Computed values

At the DFT (PBEsol) level, Sr2MgSn2O7 (No. 113) shows a formation energy from the elements of -2.2 eV per atom.
According to DFT-LDA, ideal beta-cristobalite germanium dioxide has a m_e* of 0.32 m₀.
At the HSE06@PBE level, InGa2N3 (No. 156) (under +2.25% shear between [11-20] and [0001]) shows a calculated smallest valence-to-conduction band gap at the same k-point of 1.355 eV.
In experiments on NaOH (P21/m), the volume is 10.98 Å³/atom (diffraction). According to DFT (PBE), alpha-sodium hydroxide (No. 63) has an atomic volume of 11 Å³/atom.
According to PW91, HfMoSe4 (No. 115) (remark: doubtful) has a density of states within about 0.2 eV of the Fermi energy of 0.244 states/eV per atom and an electron spin polarization in an energy window around E_F of 55.23 %.
Experimentally, HgMn (Pm-3m) has a formation enthalpy of -1 kcal/mol. At the SCAN level, B2 HgMn (remark: doubtful: it includes the strain energy of another functional's geometry) shows a formation energy from the elements of 0.1 eV per atom.
According to r2SCAN meta-GGA, BiO2 (P42/mnm) (at 4 GPa) has an a-axis lattice constant of 5.052 angstrom, a c lattice constant of 3.524 angstrom, a calculated density of 8.899 g/cm^3, a ⟨d_NN⟩ of 2.197 angstrom, a distance from bismuth to the closest atom in its first coordination shell of 2.197 angstrom and a longest Bi bond length in the first coordination shell of 2.235 angstrom.
According to MACE-MPA-0 (machine-learned potential), LaScTa2O8 (No. 8) ((001) in-plane biaxial strain of -1%) has an atomic volume of 14 Å³/atom.
At the DFT (PBE) level, RuCu2Al6 (No. 63) (remark: doubtful: it includes the strain energy of another functional's geometry) shows a ΔE relative to the I4/mmm configuration of -3.230 meV per atom.
According to PET-OMat-S (machine-learned potential), VTaO4 (No. 36) has a lowest optical phonon frequency at Γ (imaginary shown as negative) of -68.27 1/cm.
At the rVV10 level, CrNbS4 (No. 187) ((0001) in-plane biaxial strain of -1%) (remark: doubtful) shows a lattice strain Δd/d_0 of the (0001) planes of 0.448 %.
In the lab, Cd0.5Zn0.5S0.5Se0.5 (wurtzite, P63mc) shows a band gap of 2.43 eV (film, 300 K, optical transmission). According to HSE06@PBE, CdZnSSe (P3m1) (on the lattice of HgZnSSe) has a calculated smallest valence-to-conduction band gap at the same k-point of 2.098 eV.
According to r2SCAN meta-GGA, Nb4C3Si MAX phase has an atomic volume of 13 Å³/atom.
At the PET-OMat-S (machine-learned potential) level, MgCoO2 (No. 156) (remark: not the ground state) shows a compression modulus of 119 GPa.
According to r2SCAN meta-GGA, KWN2F (No. 123) has a calculated density of 6.800 g/cm^3, a ⟨d_NN⟩ of 2.163 angstrom, an a-axis lattice constant of 3.937 angstrom, a c lattice constant of 4.254 angstrom and an average nearest-neighbor distance at the 12-coordinate K site of 2.860 angstrom.
When BaTiO3 (P4mm) is measured, the highest zone-centre phonon is 515 cm⁻¹ (single crystal, Raman). At the DFT (PBE) level, tetragonal perovskite barium titanate (remark: without LO-TO splitting) shows an ω_max(Γ) of 572 1/cm.
In experiments on unstrained TiO2 (P42/mnm), the volume is 10.41 Å³/atom (diffraction). According to Buckingham (force field), rutile TiO2 (P42/mnm) (-0.75% uniaxial strain along [001]) has an atomic volume of 10 Å³/atom.
When unstrained PtSe2 (P-3m1) is measured, the density is 9.53 g/cm³. When unstrained PtSe2 (trigonal, C6, P-3m1) is measured, a = 3.724, c = 5.062 Å. According to PBE+D3(BJ), 1T-platinum diselenide (No. 164) ((0001) in-plane biaxial strain of -0.75%) has an a-axis lattice constant of 3.744 angstrom, a c lattice constant of 4.872 angstrom, a calculated density of 9.914 g/cm^3, a ⟨d_NN⟩ of 2.520 angstrom, a distance from platinum to the closest atom in its first coordination shell of 2.520 angstrom and a longest Pt bond length in the first coordination shell of 2.520 angstrom.
According to DFT (PBEsol), In2GaAlSbAs3 (No. 8) (-4.5% uniaxial strain parallel to [100]) has an atomic volume of 26 Å³/atom.
According to vdW-DF-C09, BiAs (R3m) has a lowest optical phonon frequency at Γ (imaginary shown as negative) of 100.2 1/cm.
According to DFT (PBEsol), magnesium chromite (No. 227) (-0.8% uniaxial strain parallel to [111]) (remark: not the ground state) has a magnetization M of 0.9 μ_B/atom.
At the LDA (VWN) level, Fe7Ni (No. 12) (+1.6% uniaxial strain parallel to [100]) shows a magnetization M of 2.2 μ_B/atom.
In experiments on Ni2Si (P63/mmc), the volume is 10.22 Å³/atom (diffraction). According to DFT (PBE), θ-Ni2Si (P63/mmc) has an atomic volume of 11 Å³/atom.
At the PBE+U level, CaNi3Cr4O12 (No. 204) shows a formation energy from the elements of -1.9 eV per atom.